Computed values

Task: estimate the GW (G0W0 from PBE) result for CaPbTi2O6 in Pmm2.
Answer: calculated smallest direct gap 4.620 eV

Q: What does GLLB-SC give for Pb3CdSeTe3 in Amm2?
A: The calculated smallest direct gap is 1.015 eV.

Task: estimate the GW (G0W0 from PBE) result for Ga3PAsSb in Cm.
Answer: calculated smallest direct gap 0.933 eV

Q: What does GW (G0W0 from PBE) give for HfTiO4 in P-4m2 (cell parameters taken from HfZrO4)?
A: The calculated smallest direct gap is 3.633 eV.

Q: What does r2SCAN give for LiNaClBr in R3m (-3% biaxial strain in the (0001) plane)?
A: The calculated smallest direct gap is 5.210 eV.

Q: What does PBE give for HfZrO4 in Pc (+2% biaxial strain parallel to (010))?
A: The calculated smallest direct gap is 4.032 eV.

Task: estimate the HSEsol result for cubic CsPbBr3 (+2.25% shear deformation between [001] and [110]).
Answer: calculated smallest direct gap 2.340 eV

Task: estimate the HSE06@PBE result for YGaAlN3 in P2_1.
Answer: calculated smallest direct gap 3.861 eV

Task: estimate the HSE06@PBE result for Sn3SO6 in P2_1/m.
Answer: calculated smallest direct gap 3.116 eV

Q: What does RPBE give for Na2LiF3 in P-3m1 (+1% biaxial strain parallel to (0001))?
A: The calculated smallest direct gap is 6.404 eV.

Task: estimate the HSE06@PBE result for Y2Hf2O7 in C2/m.
Answer: calculated smallest direct gap 6.109 eV

Q: What does PBE+D4 give for Al2SeS in R3m (+2.4% biaxial strain in the (0001) plane)?
A: The calculated smallest direct gap is 1.722 eV.

Task: estimate the B3LYP result for Sc2TaVO8 in I-4 (-3% biaxial strain parallel to (001)).
Answer: calculated smallest direct gap 4.465 eV

Q: What does PBE give for Sn2ZrTiO6 in P4/mmm?
A: The calculated smallest direct gap is 1.550 eV.

Task: estimate the GFN1-xTB (tight binding) result for α-Si3N4 (uniaxial strain ε = +0.8% along [0001]).
Answer: calculated smallest direct gap 4.850 eV
Experiment gives unstrained Si3N4 (P31c) an optical gap of 5.6 eV (powder, diffuse reflectance edge).

Task: estimate the WC result for H2CdO2 in P-3m1 (-0.5% biaxial strain in the (0001) plane).
Answer: calculated smallest direct gap 1.963 eV

Task: estimate the PBEsol result for TiSi3O8 in R-3m.
Answer: calculated smallest direct gap 4.348 eV

Task: estimate the PBEsol result for La2Cl3Br3 in Pm.
Answer: calculated smallest direct gap 3.470 eV

Q: What does WC give for PbCd2SSe2 in P-3m1 (+1.2% biaxial strain parallel to (0001))?
A: The calculated smallest direct gap is 0.737 eV.

Q: What does PBE give for Cd2SeTe in P3m1 (+3% biaxial strain in the (0001) plane, other dimensions held)?
A: The calculated smallest direct gap is 0.148 eV.

Q: What does HSE06 give for Rh2O3 in R-3c (ε_biax = +3% in the (0001) plane, all other strains zero)?
A: The calculated smallest direct gap is 2.501 eV.
As measured, unstrained Rh2O3 (III, Pbca) has a band gap of 1.2 eV.

Task: estimate the PBEsol result for matlockite (PbFCl) (ε_biax = -2.25% in the (001) plane, all other strains zero).
Answer: calculated smallest direct gap 3.342 eV
In experiments on unstrained PbFCl (P4/nmm), the optical gap is 4.59 eV (single crystal, transmission edge).

Q: What does GW (G0W0 from PBEsol) give for GaAlO3 in R-3?
A: The calculated smallest direct gap is 6.499 eV.
Measurements on GaAlO3 (alloy, R-3c) find a band gap of 6.45 eV (film, XPS energy-loss onset).

Q: What does r2SCAN+rVV10 give for PbSnSSe in P-6m2 (at 1 GPa)?
A: The calculated smallest direct gap is 0.911 eV.

Q: What does r2SCANh give for SrCd2As2 in P-3m1 (+3% uniaxial strain along [1-100])?
A: The calculated smallest direct gap is 1.081 eV.

Task: estimate the HSE06@PBE result for K2PdCl4 in P4/mmm (-0.75% biaxial strain parallel to (001)).
Answer: calculated smallest direct gap 3.104 eV
Measurements on unstrained K2PdCl4 (P4/mmm) find an optical gap of 1.83 eV (single crystal, 8 K, optical absorption).

Task: estimate the HSE06@PBE result for HfO2 in P-3m1.
Answer: calculated smallest direct gap 6.757 eV
In the lab, HfO2 (phase not stated) shows a smallest direct gap of 5.9 eV.

Q: What does PBE+D3(BJ) give for InAlN2 in P3m1 (ε_biax = +2% in the (11-20) plane, all other strains zero)?
A: The calculated smallest direct gap is 0.785 eV.
Measurements on Al0.5In0.5N (alloy, wurtzite, P63mc) find an optical gap of 2.56 eV (film, sputtered on sapphire, degenerate n-type 10^20-10^21 cm-3, Burstein-Moss shifted).

Task: estimate the PBEsol result for Mo2SSe2Te in P3m1 (+1.6% biaxial strain in the (0001) plane, other dimensions held).
Answer: calculated smallest direct gap 0.663 eV

Task: estimate the HSE06@PBE result for α-alane (AlH3) (ε = +2% along [0001], all other strain components zero).
Answer: calculated smallest direct gap 3.111 eV
Experiment gives unstrained AlH3 (R-3c) an optical gap of 3.72 eV (powder, UV-vis diffuse reflectance absorption edge).

Task: estimate the PBE0 result for AlN (cell parameters taken from GaN).
Answer: calculated smallest direct gap 5.341 eV
Experiment gives unstrained AlN (wurtzite, P63mc) a band gap of 6.02 eV (298 K).

Task: estimate the GW (G0W0 from PBE) result for AgNO2 in Imm2 (+1.2% uniaxial strain along [100]).
Answer: calculated smallest direct gap 3.600 eV